DFT results

| formula | symmetry | case | theory | remark | result | experiment |
|---|---|---|---|---|---|---|
| monoclinic Be3CdO4 | Pm, No. 6 | Ag-on-Cd substitution, 1 of 4 replaced | MACE-MPA-0+D3(BJ) (machine-learned potential) | - | ΔE_sub 1.85 eV | - |
| rhombohedral MgZnS2 | R3m, No. 160 | (11-20) surface, t_film = 3.9 Å | optB88-vdW | - | computed minimum vertical band gap 3.118 eV | - |
| Ru5Rh | C2/m | (100) surface, 6.5 Å film | PET-OMat-S (machine-learned potential) | - | specific surface energy 2.55 J/m^2 | - |
| rhombohedral ScGaAl2O6 | R3, No. 146 | - | SevenNet-0 (machine-learned potential) | - | Hill shear modulus 89.31 GPa; Young's modulus E in the Hill approximation 227.4 GPa; elastic stiffness c11 344.5 GPa; elastic stiffness c12 146.9 GPa; elastic stiffness c13 74.46 GPa; elastic stiffness c33 257.6 GPa | - |
| orthorhombic Al4PAs3 | Pmm2, No. 25 | neutral As-on-Al antisite defect (next to 2 As and 2 P), simulation box of 32 atoms | r2SCAN | - | average outward relaxation of the first-neighbor shell around the defect 0.141 Å; displacement d_max of the most displaced host atom 0.194 Å | - |
| monoclinic Al4P3As | Cm, No. 8 | (010) surface, t_film = 3.9 Å | PBE | - | specific surface energy 0.66 J/m^2 | - |
| cubic CoAg3 | Pm-3m, No. 221 | - | PBEsol | - | magnetization M 0.36 μB per atom | - |
| cubic AuCd3 | Pm-3m, No. 221 | Ga-on-Au substitution, 1 of 8 replaced | WC | - | density of states N(E) averaged over approximately EF ± 0.4 eV 0.281 states/eV per atom | - |
| rhombohedral Al2PAs | R3m, No. 160 | Mg-on-Al substitution (next to 1 As and 3 P), 1 of 14 replaced | r2SCAN | - | computed max. energy gap near EF 1.794 eV; computed occupied-unoccupied gap 0.000 eV | - |
| orthorhombic W3MoSi8 | Immm, No. 71 | (010) surface, t_film = 11.8 Å | PBE | - | electron work function 4.47 eV | - |
| tetragonal HfSnSiGeO8 | I-4m2, No. 119 | - | PBEsol | - | volume per atom 11.1 A^3/atom | - |
| half-Heusler MgNiBi | - | (110) surface, t_film = 11.1 Å | r2SCAN | - | electron work function 4.16 eV | - |
| ZnAl2S4 | Fd-3m | - | PBEsol | - | lattice constant a 9.975 Å; calculated density 3.314 g/cm3; mean distance to the closest neighbouring atom 2.343 Å; average nearest-neighbor distance around Zn (CN = 4) 2.317 Å | a = 9.988 Å (spinel, low-temperature form), density 3.306 g/cm³ (spinel, calculated from lattice parameter) |
| BiSbTe3 | R3m | sheet, 3 layers | r²SCAN+D4 | - | computed band gap Eg 0.47 eV | - |
| hexagonal TaVN2 | P-6m2, No. 187 | (11-20) surface, t_film = 4.3 Å | SevenNet-0 (machine-learned potential) | - | specific surface energy 1.95 J/m^2 | - |
| monoclinic Ge3Si5 | Cm, No. 8 | - | GFN1-xTB (tight binding) | - | computed occupied-unoccupied gap 0.183 eV | - |
| trigonal trimagnesium diphosphide | P-3m1, No. 164 | (0001) surface, t_film = 13.0 Å | PBE | - | CBM depth below vacuum 2.13 eV | - |
| hexagonal ZrWN2 | P-6, No. 174 | Bi-on-Zr substitution (3-fold site), with 11.1% bismuth | PBE | - | density of states N(E) averaged over approximately EF ± 0.4 eV 0.166 states/eV per atom | - |
| PtSeTe | P3m1 | sheet, 1 layer | PBE | doubtful | CBM depth below vacuum 4.52 eV | - |
| CsMnI3 | P63/mmc | - | PBEsol | - | maximum local spin moment 4.553 μ_B | ordered moment 3.7 μB (powder, for Mn, neutron diffraction) |
| orthorhombic Ti2TaNbO8 | Immm, No. 71 | - | PBE | - | average nearest-neighbor distance around Ta (CN = 6) 2.021 Å | - |
| trigonal TaMo3CN3 | P3m1, No. 156 | - | PET-OMat-S (machine-learned potential) | - | bulk elastic modulus 345 GPa | - |
| orthorhombic TaW2Mo3 | Cmm2, No. 35 | (010) surface, t_film = 4.5 Å | vdW-DF-cx | - | electron work function 4.32 eV | - |
| InGa4P5 | Cm | (010) surface, 3.9 Å film | PBEsol | - | specific surface energy 0.65 J/m^2 | - |
| delafossite PrCuO2 | - | (11-20) surface, t_film = 3.7 Å | PBE | - | mean distance to the closest neighbouring atom 1.905 Å; vertical distance between the film's topmost and bottommost nuclei 1.720 Å; min. internuclear distance 1.802 Å | - |
| orthorhombic AgLiS | Cmcm, No. 63 | (100) surface, t_film = 6.8 Å | PBE | - | valence band maximum below the vacuum level 4.85 eV | - |
| Mg3F2Br4 | I4/mmm | - | WC | - | computed minimum vertical band gap 3.450 eV | - |
| monoclinic Sn2SSe3 | P21/m, No. 11 | - | rev-vdW-DF2 | - | effective mass of electrons 0.29 m0 | - |
| monoclinic GeSi4 | C2/m, No. 12 | - | PBE | - | lattice constant a 12.96 Å; b lattice parameter 3.915 Å; c-axis lattice parameter 9.566 Å; calculated density 2.909 g/cm3; mean distance to the closest neighbouring atom 2.380 Å; ∠(a, c) of the conventional cell 119.5 degrees | - |
| hexagonal VReB4 | P-6m2, No. 187 | (11-20) surface, t_film = 8.6 Å | PBEsol | - | electron work function 4.55 eV | - |
| rhombohedral Hg2SeTe | R3m, No. 160 | neutral Te vacancy defect, simulation box of 28 atoms | PBEsol | - | average outward relaxation of the first-neighbor shell around the defect -0.437 Å; displacement d_max of the most displaced host atom 0.857 Å | - |
| trigonal AuCuSn2 | P-3m1, No. 164 | (10-10) surface, t_film = 11.0 Å | optB88-vdW | doubtful | density of states N(E) averaged over approximately EF ± 0.2 eV 0.438 states/eV per atom | - |